First-principles data

Within GGA-PBEsol, monoclinic Cs2BaCd2Se4 in #12 is found to have a lowest optical-branch frequency at the BZ center (negative for an imaginary mode) of 34.92 cm-1, a one-third of the trace of the high-frequency dielectric tensor of 5.224 and a polarization-averaged long-wavelength refractive index of 2.286.

Within r2SCAN meta-GGA, tetragonal B2PAs in #115 is found to have a lowest optical-branch frequency at the BZ center (negative for an imaginary mode) of 260.6 cm-1.

Within r2SCAN meta-GGA, rhombohedral ordered RhBiSe0.75S0.25 in #146 (+1.6% uniaxial strain along [11-20], other dimensions held) is found to have a lowest optical-branch frequency at the BZ center (negative for an imaginary mode) of 78.16 cm-1.

AgC2N3 in Pnma was studied in GGA-PBEsol, where its lowest optical-branch frequency at the BZ center (negative for an imaginary mode) equals -35.45 cm-1, its one-third of the trace of the high-frequency dielectric tensor equals 3.676 and its polarization-averaged long-wavelength refractive index equals 1.917.

Within r2SCAN meta-GGA, cubic ScHfMo4 in #216 (at 2.5 GPa) is found to have a lowest optical-branch frequency at the BZ center (negative for an imaginary mode) of 141.5 cm-1.

EuGe2 in I4/mmm was studied in GGA-PBEsol, where its lowest optical-branch frequency at the BZ center (negative for an imaginary mode) equals 111.0 cm-1.

TaPd2Al in P4/mmm (+2% biaxial strain in the (001) plane, other dimensions held) was studied in HSE06 hybrid DFT, where its lowest optical-branch frequency at the BZ center (negative for an imaginary mode) equals 106.7 cm-1.

Measurements on KNbO3 (Amm2) find an electronic permittivity of 4.69 and a refractive index of 2.3. Measurements on KNbO3 (orthorhombic, Amm2) find a size of the birefringence of 0.1323 (single crystal, at 1064 nm). Within r2SCAN+D3(BJ), rhombohedral KNbO3 in R3m is found to have a lowest optical-branch frequency at the BZ center (negative for an imaginary mode) of 188.4 cm-1, a one-third of the trace of the high-frequency dielectric tensor of 4.981, a polarization-averaged long-wavelength refractive index of 2.232 and a signed birefringence (nε − nω) of -0.088.

monoclinic Y5Ge in #12 was studied in GGA-PBEsol, where its lowest optical-branch frequency at the BZ center (negative for an imaginary mode) equals 36.23 cm-1.

orthorhombic ordered In0.4Al0.6As0.6P0.4 in #44 was studied in r2SCAN meta-GGA, where its lowest optical-branch frequency at the BZ center (negative for an imaginary mode) equals 56.40 cm-1, its average lattice thermal conductivity at room temperature equals 21.70 W/(m K) and its mean phonon thermal conductivity κph at room temperature, excluding phonon-isotope scattering equals 21.73 W/(m K).

tetragonal HfFeNiSi2 in #119 was studied in optPBE-vdW, where its lowest optical-branch frequency at the BZ center (negative for an imaginary mode) equals 127.8 cm-1.

rhombohedral ordered GaP0.2As0.6Sb0.2 in #160 was studied in PET-OMAD-S (machine-learned potential), where its lowest optical-branch frequency at the BZ center (negative for an imaginary mode) equals 38.06 cm-1.

rhombohedral ordered In0.2Ga0.8P0.6Sb0.4 in #160 (+3% biaxial strain in the (0001) plane, other dimensions held) was studied in GGA-PBEsol (remark: doubtful: differences from other cells or methods may come from unequal k-meshes, smearings or other settings), where its lowest optical-branch frequency at the BZ center (negative for an imaginary mode) equals 37.65 cm-1.

HfZr2Ru3 in P4/mmm (-1.5% uniaxial strain along [001]) was studied in r2SCAN meta-GGA, where its lowest optical-branch frequency at the BZ center (negative for an imaginary mode) equals 80.51 cm-1.

Within GGA-PBEsol, trigonal LiYSTe in #156 is found to have a lowest optical-branch frequency at the BZ center (negative for an imaginary mode) of 98.19 cm-1, a one-third of the trace of the high-frequency dielectric tensor of 6.453, a polarization-averaged long-wavelength refractive index of 2.540 and a signed birefringence (nε − nω) of -0.481.

In experiments on MgSiO3 (Pbca), the electronic permittivity is 2.66 (along c, 60 K, polarised infrared reflectance). In experiments on MgSiO3 (enstatite, Pbca), the thermal conductivity is 4.34 W/(m K) (293 K) and the thermal conductivity is 4.5 W/(m K) (298 K, average of literature measurements, mostly 20-35 C). MgSiO3 in R3c was studied in GGA-PBEsol, where its lowest optical-branch frequency at the BZ center (negative for an imaginary mode) equals 268.4 cm-1, its one-third of the trace of the high-frequency dielectric tensor equals 3.399, its average lattice thermal conductivity at room temperature equals 19.32 W/(m K), its phonon thermal conductivity perpendicular to the c-axis at room temperature equals 19.50 W/(m K), its lattice thermal conductivity κL along c at room temperature equals 18.95 W/(m K) and its mean phonon thermal conductivity κph at room temperature, excluding phonon-isotope scattering equals 19.62 W/(m K).

Within r2SCAN meta-GGA, monoclinic Na2TlInI4 in #10 is found to have a lowest optical-branch frequency at the BZ center (negative for an imaginary mode) of 25.73 cm-1, a one-third of the trace of the high-frequency dielectric tensor of 4.290 and a polarization-averaged long-wavelength refractive index of 2.071.

Within r2SCAN meta-GGA, orthorhombic SrLaAuSTe2 in #63 (+0.8% biaxial strain in the (001) plane) is found to have a lowest optical-branch frequency at the BZ center (negative for an imaginary mode) of -32.78 cm-1.

Within rVV10, TaMoSe2Te2 in P3m1 (+0.8% biaxial strain in the (0001) plane) is found to have a lowest optical-branch frequency at the BZ center (negative for an imaginary mode) of 18.51 cm-1.

monoclinic Y2Co2RhSn in #12 (on the lattice of Y2Co2RhGe) was studied in r2SCAN meta-GGA, where its lowest optical-branch frequency at the BZ center (negative for an imaginary mode) equals 64.04 cm-1.

monoclinic Ta2Ti2CN3 in #6 was studied in GGA-PBEsol, where its lowest optical-branch frequency at the BZ center (negative for an imaginary mode) equals 144.5 cm-1.

Within SevenNet-l3i5 (machine-learned potential), tetragonal Cs2NiBr5 in #107 is found to have a lowest optical-branch frequency at the BZ center (negative for an imaginary mode) of 27.95 cm-1.

Within SevenNet-l3i5 (machine-learned potential), tetragonal MgBeGe2As4 in #82 is found to have a lowest optical-branch frequency at the BZ center (negative for an imaginary mode) of 57.80 cm-1.

tetragonal Co2PtPdSi2 in #99 (+0.75% uniaxial strain along [110]) was studied in r2SCAN meta-GGA, where its lowest optical-branch frequency at the BZ center (negative for an imaginary mode) equals 94.86 cm-1.

Within GGA-PBEsol, rhombohedral ordered Mg0.2Hg0.8Se in #160 (on the lattice of MgCd4Se5) is found to have a lowest optical-branch frequency at the BZ center (negative for an imaginary mode) of 16.48 cm-1.

tetragonal HfPt5Al in #123 was studied in GGA-PBEsol, where its lowest optical-branch frequency at the BZ center (negative for an imaginary mode) equals 89.92 cm-1, its phonon-induced electrical resistivity parallel to the basal plane at room temperature equals 8.005 μΩ-cm, its phonon-limited electrical resistivity ρc at room temperature equals 17.43 μΩ-cm, its EPC constant λ equals 0.162 and its electron mean free path λ (300 K) equals 24.23 nm.

Within HSE06 hybrid DFT, orthorhombic ordered Nb0.5Ta0.5WSi in #42 (on the lattice of HfTaW2Si2) is found to have a lowest optical-branch frequency at the BZ center (negative for an imaginary mode) of 73.51 cm-1.

Within MACE-MPA-0 (machine-learned potential), tetragonal Mg2Zr2Ga in #139 is found to have a lowest optical-branch frequency at the BZ center (negative for an imaginary mode) of 89.53 cm-1.

Within MACE-MPA-0 (machine-learned potential), CsAuHgTe2 in Cmme is found to have a lowest optical-branch frequency at the BZ center (negative for an imaginary mode) of 10.87 cm-1.

Within HSE06 hybrid DFT, NiCu3Ag2 in P-3m1 is found to have a lowest optical-branch frequency at the BZ center (negative for an imaginary mode) of 44.65 cm-1.

Within DFT-LDA, rhombohedral Sn2Se3 in #166 (on the lattice of Sn2Te3) is found to have a lowest optical-branch frequency at the BZ center (negative for an imaginary mode) of 46.20 cm-1.

Within WC, orthorhombic VRu2 in #71 is found to have a lowest optical-branch frequency at the BZ center (negative for an imaginary mode) of 76.75 cm-1.